Ir2LaGe2 (space group #129) by DFT-r2SCAN -> calculated density 11.87 g cm⁻³, formation energy with respect to competing phases -62 meV atom⁻¹, cohesive energy (E_coh) 6.06 eV atom⁻¹, DOS at EF 0.52 per eV per atom
MgCsH3 (space group #166) by DFT-r2SCAN -> calculated band gap 3.28 eV
RbAgCoF6 (space group P4/nmm) by r²SCAN+U -> formation energy per atom -2.10 eV atom⁻¹
Ba4CoNbO8 (space group Cmmm) by DFT-r2SCAN -> net magnetization 0.00 μB/atom
Hf2SrBaO6 (space group #121) by r²SCAN+rVV10 -> net magnetization 0.00 μB/atom
PdK2Te2 (space group #71) by DFT-HSE06 -> calculated direct band gap 1.91 eV
Be2KH5 (space group #5) by DFT-HSE06 -> calculated direct band gap 6.62 eV
CaCs2Te2 (space group #36) by DFT-PBE -> net magnetization 0.00 μB/atom
barite (BaSO4) by DD-RSH-CAM with spin-orbit coupling -> calculated band gap 10.65 eV
Al2Se3 (space group #9) by r²SCAN+rVV10 -> mean atomic volume 24.8 Å^3/atom [lab value: volume = 24.63 Å³/atom (diffraction)]
BaBiF6 (space group P1) by GW (G0W0@HSE06) -> calculated band gap 4.82 eV
PtLi2H2 (space group #71) by DFT-HSE06 -> calculated band gap 0.00 eV
BaPbBr4 (space group P4/mmm) by r²SCAN+rVV10 -> calculated density 5.26 g cm⁻³, cohesive energy (E_coh) 3.64 eV atom⁻¹
CsKNiAs2 (space group Cmcm) by DFT-HSE06 -> calculated direct band gap 1.45 eV
BeScCF (space group #164) by DFT-HSE06 -> calculated direct band gap 3.12 eV
PbBaP2S6 (space group #7) by r²SCAN+rVV10 -> formation energy per atom -0.97 eV atom⁻¹